Computed values

Within PET-OMat-S (machine-learned potential), FeNi3 (Cmmm) is found to have a volume of 11.0 A^3/atom. In experiments on FeNi3 (Pm-3m), the volume is 11.14 Å³/atom (diffraction).